DFT results

Within DFT-r2SCAN, BaSrGa₃ in Cmcm, #63 is found to have a V/N of 29.8 Å3/atom.
Ti3N2S2 in R-3m was studied in DFT-r2SCAN, where its V/N equals 13.3 Å3/atom.
Ti7Fe17Si8 in Fm-3m was studied in DFT-r2SCAN, where its V/N equals 11.2 Å3/atom.
Na₂LiCa₃Mg₃Sb₂PTe₃ in P31m, #157 was studied in DFT-r2SCAN, where its V/N equals 27.8 Å3/atom.
Within DFT-r2SCAN, Cu₄CdZnO₈ in P2/c, #13 is found to have a V/N of 10.1 Å3/atom.
NaGeTe₂ in P2/c, #13 was studied in r2SCAN+rVV10, where its V/N equals 32.0 Å3/atom.
Within r2SCAN+U, Cu₂HgO₄ in I4₁/a, #88 is found to have a V/N of 11.1 Å3/atom.
In experiments on CF4 (C2/c), the volume is 13.32 Å³/atom (diffraction). Within r2SCAN+rVV10, CF₄ in I-43m, #217 is found to have a V/N of 13.2 Å3/atom.
In the lab, MnO2 (P42/mnm) shows a volume of 9.25 Å³/atom (diffraction). MnO₂ in Pbcn, #60 was studied in r2SCAN+U, where its V/N equals 9.1 Å3/atom.
Within DFT-PBEsol, ScCuGa₄ in I4/mmm, #139 is found to have a V/N of 15.4 Å3/atom.
Within DFT-r2SCAN, K2NaAu2 in P42/mnm is found to have a V/N of 30.8 Å3/atom.
TlCaF₃ in R3c, #161 was studied in DFT-r2SCAN, where its V/N equals 17.5 Å3/atom.
Within DFT-PBEsol, MgTi₄N₄ in I4/mmm, #139 is found to have a V/N of 10.5 Å3/atom.
Within DFT-r2SCAN, ZnAl₂Si₄P₂S in R3m, #160 is found to have a V/N of 20.3 Å3/atom.
Within r2SCAN+rVV10, Po₃Se₄ in R-3m, #166 is found to have a V/N of 27.7 Å3/atom.
Within DFT-r2SCAN, CaNb₂CN₂ in P6₃/mmc, #194 is found to have a V/N of 11.8 Å3/atom.
Within DFT-r2SCAN, Cs4Cu2BiP in Amm2 is found to have a V/N of 37.5 Å3/atom.
Within r2SCAN+rVV10, MgHf₃S₆ in I4₁/amd, #141 is found to have a V/N of 21.4 Å3/atom.
Within r2SCAN+U, FeSbO4 in P21/c is found to have a V/N of 11.1 Å3/atom.
Within r2SCAN+rVV10, CsGa₃S₅ in P2₁/c, #14 is found to have a V/N of 26.0 Å3/atom.
Ni₆CrO₈ in Fm-3m, #225 was studied in r2SCAN+U+rVV10, where its V/N equals 9.6 Å3/atom.
Al₅Se₈ in P-4, #81 was studied in r2SCAN+rVV10, where its V/N equals 24.7 Å3/atom.
Within DFT-r2SCAN, LiGaTi₂O₆ in Cm, #8 is found to have a V/N of 10.8 Å3/atom.
As measured, KSiH3 (Pnma) has a volume of 16.26 Å³/atom (diffraction). Within DFT-r2SCAN, β-KSiH₃ is found to have a V/N of 15.8 Å3/atom.